{"compound": "CeIrSi", "space_group": "P213", "method": "r²SCAN", "G-modulus [GPa]": 17.9, "elastic modulus [GPa]": 50.9, "lateral contraction ratio ν": 0.43, "volumetric mass density [g/cm^3]": 9.38, "bulk modulus of elasticity [GPa]": 113, "universal anisotropic index": 0.87}
{"compound": "orthorhombic MgHfZnIn", "space_group": "Pmmm, no. 47", "method": "r²SCAN", "G-modulus [GPa]": 58.2, "elastic modulus [GPa]": 143, "lateral contraction ratio ν": 0.23, "volumetric mass density [g/cm^3]": 8.29, "bulk modulus of elasticity [GPa]": 87.0, "universal anisotropic index": 0.29}
{"compound": "cubic Sc3Se3S", "space_group": "I4_132, no. 214", "method": "r²SCAN", "G-modulus [GPa]": 44.1, "elastic modulus [GPa]": 107, "lateral contraction ratio ν": 0.22, "volumetric mass density [g/cm^3]": 4.35, "bulk modulus of elasticity [GPa]": 63.3, "universal anisotropic index": 0.18}
{"compound": "tetragonal Bi2O3", "space_group": "P-42_1c, no. 114", "method": "r²SCAN", "G-modulus [GPa]": 30.4, "elastic modulus [GPa]": 70.6, "lateral contraction ratio ν": 0.16, "volumetric mass density [g/cm^3]": 8.91, "bulk modulus of elasticity [GPa]": 34.9, "universal anisotropic index": 0.00, "experimental value": "density = 9.17 g/cm³ (β, metastable phase), bulk modulus = 38 GPa (powder, synchrotron X-ray diffraction in a diamond anvil cell); Bi2O3 (β (tetragonal)): Young's modulus = 90 GPa (490 nm film on fused quartz, (021) oriented, nanoindentation)"}